Simulation summary

Formula & Symmetry & System & Theory & Remark & Result & experimental value \\
\hline
La3Al4Ge2 & C2/m, #12 & - & HSEsol & - & electronic density of states near the Fermi level (within about 0.2 eV) 0.291 states/eV per atom & - \\
Ga2Al3B3N8 & P-6m2 & - & DFT (r2SCAN) & - & calculated E_gap 1.65 eV & - \\
W2MoS4Te2 & Cm, #8 & uniaxially strained by -1% along [010] & r²SCAN+rVV10 & - & calculated direct gap E_g,dir 1.418 eV & - \\
Fe3Pt2Pd3 & P-4m2, #115 & ε_biax = +1.5% in the (001) plane & EAM (force field) & - & strain energy per atom 2.588 meV atom⁻¹; mean in-plane stress σ_∥ (positive = tensile) 1.980 GPa & - \\
Ni4Au2CuAgPb8 & C2/m & at 3 GPa & DFT (LDA) & - & electronic density of states near the Fermi level (within about 0.4 eV) 0.533 states/eV per atom & - \\
YRu2Cu3 & P6/mmm, #191 & - & hybrid DFT (HSE06) & - & calculated E_gap 0.00 eV & - \\
TaW7 & Immm, #71 & - & N12 & doubtful: it includes the strain energy of another functional's geometry & ΔH_f -0.05 eV atom⁻¹ & - \\
ordered MoSe1.5Te0.5 & Cm, #8 & - & BEEF-vdW & doubtful: it includes the strain energy of another functional's geometry & energy per atom referenced to the Pm atomic arrangement 23.61 meV atom⁻¹ & - \\
TiRhCo2 & P4/mmm, #123 & - & DFT (r2SCAN) & - & unit-cell parameter a 3.639 Å; c lattice constant 3.664 Å; ρ 9.191 g/cm^3; mean NN distance 2.573 Å & - \\
Hf6WSi & Pm-3 & - & PET-OMAD-S (machine-learned potential) & - & G_H 45.10 GPa; Young's modulus E in the Hill approximation 120.2 GPa; elastic modulus C11 190.4 GPa; elastic modulus C12 85.01 GPa; elastic modulus C44 40.66 GPa; Poisson's ratio (Hill) 0.333 & - \\
ZrPtPb & F-43m, #216 & - & DFT (r2SCAN) & - & Poisson's ratio (Hill) 0.310; polycrystalline longitudinal sound velocity 4.182 km/s; speed of sound (shear waves, polycrystal) 2.196 km/s; Debye temperature Θ_D from the average sound velocity 258.8 K & - \\
CsTmS2 & P63/mmc & - & PBEsol+SOC & - & electronic density of states near the Fermi level (within about 0.2 eV) 1.900 states/eV per atom; maximum local spin moment 1.491 Bohr magnetons; maximum absolute site-resolved orbital moment m_orb 2.573 Bohr magnetons & - \\
UAs2 & Pnma, #62 & - & r²SCAN+SOC & - & electronic density of states near the Fermi level (within about 0.4 eV) 0.804 states/eV per atom; maximum local spin moment 1.907 Bohr magnetons; maximum absolute site-resolved orbital moment m_orb 1.166 Bohr magnetons & UAs2 (P4/nmm): ordered moment = 1.61 μB (for U) \\
Cu3AuS2 & R32, #155 & uniaxially strained by +3% along [0001] & mBJ & - & m_h* (harmonic average over directions) 1.816 m_e & - \\
Ti2CrMo & P4/mmm, #123 & - & hybrid DFT (HSE06) & - & electronic density of states near the Fermi level (within about 0.2 eV) 0.590 states/eV per atom; near-E_F spin polarization -17.73 %; maximum local spin moment 3.283 Bohr magnetons & - \\
C2H4O2SSe & Pc, #7 & pressure: 6 GPa & HSE06+D3(BJ) & - & calculated direct gap E_g,dir 4.214 eV; m_h* (harmonic average over directions) 1.087 m_e & - \\
Ag6AsPO8 & R3, #146 & ε_biax = -4.5% in the (10-10) plane & hybrid DFT (HSE06) & - & calculated direct gap E_g,dir 1.655 eV & - \\
Mn5B2 & C2/c, #15 & - & hybrid DFT (HSE06) & doubtful & mean atomic volume 12.4 Å³ per atom & - \\
Mn3Si & Fm-3m, #225 & - & DFT (r2SCAN) & doubtful: the run may have ended in a false, metastable or unconverged electronic or spin state & ΔH_f -0.13 eV atom⁻¹ & formation enthalpy = -110.5 kJ/mol, or -0.2863 eV/atom (cubic, 298 K) \\
CrPt6Bi & P4/mmm & - & HLE17 & - & calculated E_gap 0.00 eV & - \\
W5Te8 & C2/m, #12 & +1.5% [001] uniaxial strain, lateral dimensions fixed & DFT (r2SCAN) & - & electronic density of states near the Fermi level (within about 0.4 eV) 0.540 states/eV per atom; strain energy per atom 2.298 meV atom⁻¹; applied uniaxial stress (σ > 0 for tension) 1.993 GPa & - \\
TiMoReTe6 & Cm, #8 & - & rev-vdW-DF2 & - & electronic density of states near the Fermi level (within about 0.2 eV) 0.326 states/eV per atom & - \\
Ta2Co2Al & P4/mbm, #127 & +3% equibiaxial strain in (001), other strain components zero & MS-B86bl & doubtful & strain energy per atom 32.73 meV atom⁻¹ & - \\
SrPb4Se4S & Immm, #71 & -3% equibiaxial strain in (100), other strain components zero & PET-MAD-S 1.6 (machine-learned potential) & - & strain energy per atom 20.63 meV atom⁻¹; mean in-plane stress σ_∥ (positive = tensile) -4.067 GPa & - \\